Compound & Space group & experiment & Functional & Lattice parameter along the a axis [Å] \\
\hline
La4Pb3 & #220 & a = 9.819 Å (diffraction) & DFT-r2SCAN & 9.931 \\